Compound & Space group & System & Method & Calculated energy band gap [eV] & experimental value \\
\hline
cubic cesium calcium chloride & - & geometry optimized at the r²SCAN+rVV10 level & PBE0 & 7.6 & - \\
antimony(V) oxide & C2/c, monoclinic & - & rVV10 & 0.3 & Sb2O5 (phase not stated): band gap = 3.0 eV (anodic passive film on the metal) \\
CsSCN & Pnma & - & DFT (r2SCAN) & 4.8 & - \\
NaGe$_{3}$P$_{3}$ & Pmc2$_{1}$, orthorhombic & r²SCAN-relaxed geometry & hybrid DFT (HSE06) & 1.8 & band gap = 2.06 eV (powder, diffuse reflectance) \\
cubic cesium tin(IV) bromide & - & - & vdW-DF3-opt2 & 1.0 & - \\
Ba$_{5}$(BO$_{3}$)$_{3}$F & Pnma, orthorhombic & r²SCAN-relaxed geometry & PBE0 & 6.4 & optical gap = 5.3 eV (orthorhombic, Sr5(BO3)3F type, single crystal, 300 K, optical absorption) \\
NaInO2 & R-3m & - & HSEsol & 3.6 & band gap = 3.9 eV (rhombohedral delafossite, powder, diffuse reflectance spectroscopy) \\
KAg2SbS3 & P-1 & - & B3LYP & 3.1 & - \\